Within CHGNet 0.3.0 (machine-learned potential), PbIn2Br2I2 (space group C2/m, No. 12) ((100) in-plane biaxial strain of +2.4%) is found to have an average volume per atom of 40 Å3/atom.
Within PBEsol, Ga2Ti5ZrN2 (space group Amm2, No. 38) is found to have an average volume per atom of 14 Å3/atom.
Within rev-vdW-DF2, niobium diselenide (space group P42/mnm, No. 136) (at 2.5 GPa) is found to have an average volume per atom of 23 Å3/atom. Experimentally, NbSe2 (P-6m2) at ambient pressure has a volume of 21.56 Å³/atom (diffraction).
tin sesquioxide (space group C2/m, No. 12) ((001) in-plane biaxial strain of +1%) was studied in r2SCAN+D3(BJ), where its average volume per atom equals 16 Å3/atom.
In3Lu6PN2 (space group C2/m, No. 12) was studied in r²SCAN, where its average volume per atom equals 21 Å3/atom.
Zn2C3 (space group C2/m, No. 12) was studied in r²SCAN, where its average volume per atom equals 12 Å3/atom.
Within rVV10, GaAgP2Se6 (space group C2, No. 5) is found to have an average volume per atom of 25 Å3/atom. As measured, GaAgP2Se6 (P-31c) has a volume of 23.44 Å³/atom (diffraction).
HfIn2Br2I4 (space group C2/m, No. 12) was studied in PET-OMat-S (machine-learned potential), where its average volume per atom equals 42 Å3/atom.